compound; symmetry; system; method; result; experiment
Ta2LiAgO6; R3; -; SevenNet-l3i5 (machine-learned potential); heat of formation -2.33 eV per atom; -
Bi (elemental bismuth); Im-3m; -; DFT-PBE; volume per atom 31.7 Å^3/atom; Bi (R-3m): volume = 35.07 Å³/atom (78 K, diffraction)
zinc-blende CuCl; F-43m; -; DFT-PBE; bulk modulus B 49 GPa; bulk modulus = 39.3 GPa (sphalerite)
Na2TeO3 (disodium tellurite); Pma2; +1.5% uniaxial strain along [100], other dimensions held; HSE06@PBE; theoretical minimum vertical band gap 4.435 eV; -